First-principles data

CrTiSi3C5 (space group P3m1), -0.5% biaxial strain in the (0001) plane
functional: r²SCAN+rVV10
net magnetic moment μ: 0.20 μB per atom

Ti4Ta4SiGe3 (space group Amm2), on the lattice of Zr4Ta4SiGe3
functional: r2SCAN
electronic density of states near the Fermi level (within about 0.4 eV): 0.613 states/eV per atom

LuAcS3 (space group Cmcm, orthorhombic)
functional: r2SCAN
remark: without LO-TO splitting
maximum zone-center phonon frequency (no LO-TO splitting): 352 cm-1

α-quartz silicon dioxide (space group P3221, trigonal), +2.25% shear strain between [1-100] and [0001]
functional: RS-DDH
theoretical smallest direct gap: 10.43 eV
experiment: unstrained SiO2 (P42/mnm): optical gap 8.75 eV (single crystal, 290 K, optical absorption threshold)